DFT results

## triclinic Li₃NaCs₄Si₂O₈ in P1, no. 1
PBE results
volume per atom: 18 Å³/atom

## orthorhombic CdMg₃N₂I₂ in Cmm2, no. 35
PET-OMat-S (machine-learned potential) results
volume per atom: 23 Å³/atom

## Hf2TiS6 in P-1
PET-OMAD-S+D3(BJ) (machine-learned potential) results
volume per atom: 19 Å³/atom

## orthorhombic MoTiSi₄ in F222, no. 22
PBE results
volume per atom: 14 Å³/atom

## monoclinic Co₃Pt₂PdO₆ in C2/m, no. 12
PBEsol results
volume per atom: 10 Å³/atom

## orthorhombic Ir₃NiGe₂Si₂ in Fmm2, no. 42
PBE results
volume per atom: 14 Å³/atom

## AuTl2 in I4/mcm
PET-OMAD-S (machine-learned potential) results
volume per atom: 24 Å³/atom
measured: volume 24.60 Å³/atom (diffraction)

## monoclinic Sn₃SiGe₂C₆ in Cm, no. 8
MACE-MPA-0+D3(BJ) (machine-learned potential) results
volume per atom: 14 Å³/atom

## orthorhombic Ti₃HfO₈ in Immm, no. 71
TPSS results
volume per atom: 11 Å³/atom

## trigonal ZnCd₂Te₃ in P3m1, no. 156
MACE-MPA-0 (machine-learned potential) results
volume per atom: 34 Å³/atom

## monoclinic Mo₂WGe₄Si₂ in C2/m, no. 12
PBEsol results
volume per atom: 14 Å³/atom

## quartz (SiO₂) in P3₂21, no. 154
PBEsol results
volume per atom: 13 Å³/atom
measured: volume 12.62 Å³/atom (diffraction)

## orthorhombic PtPdS₂ in Pmm2, no. 25
PBEsol results
volume per atom: 18 Å³/atom

## monoclinic Al₆N₄AsP in Cm, no. 8
PBE results
volume per atom: 14 Å³/atom

## orthorhombic MoSiO₄ in Cmmm, no. 65
PET-OMAD-S (machine-learned potential) results
volume per atom: 9 Å³/atom

## Mg2CdZn3O6 in P31m
PET-OMat-S (machine-learned potential) results
volume per atom: 13 Å³/atom

## monoclinic Ni₃Co₃FePt in C2/m, no. 12
PBEsol results
volume per atom: 11 Å³/atom

## MoPt2 in Immm
PET-OMat-S (machine-learned potential) results
volume per atom: 15 Å³/atom
measured: volume 14.77 Å³/atom (diffraction)

## monoclinic InAgBr₄ in P2₁/c, no. 14
PBEsol+D3(BJ) results
volume per atom: 27 Å³/atom

## monoclinic Sn₃Cd₂ZnO₆ in Cm, no. 8
PBEsol results
volume per atom: 18 Å³/atom

## willemite-II Si3N4 in I-43d
r2SCAN results
volume per atom: 10 Å³/atom
measured: Si3N4 (P63/m): volume 10.40 Å³/atom (295 K, diffraction)

## cubic SnIn in Pm3̄m, no. 221
PBEsol results
volume per atom: 26 Å³/atom

## rhombohedral InAlPBi in R3m, no. 160
PBEsol results
volume per atom: 28 Å³/atom

## trigonal Mo₂Nb₂Se₆TeS in P3m1, no. 156
PBE+D3(BJ) results
volume per atom: 21 Å³/atom

## orthorhombic Sn₂Na in Fmmm, no. 69
PBEsol results
volume per atom: 27 Å³/atom
measured: Sn2Na (C2/m): volume 28.91 Å³/atom (150 K, diffraction)

## tetragonal Si₄C₂SnGe in I4̄, no. 82
PBEsol results
volume per atom: 16 Å³/atom

## Y2AlPbSi2 in P-1
PBEsol results
volume per atom: 21 Å³/atom

## SnGe in F-43m
PET-OMAD-S (machine-learned potential) results
volume per atom: 29 Å³/atom

## zincblende SiGe
PBE results
volume per atom: 22 Å³/atom

## rhombohedral ZrHfN₂ in R3̄m, no. 166
PBEsol results
volume per atom: 12 Å³/atom

## tetragonal In₂SbAs in P4̄m2, no. 115
PBEsol results
volume per atom: 31 Å³/atom

## monoclinic SnSiGe₈C₂ in Cm, no. 8
r2SCAN results
volume per atom: 20 Å³/atom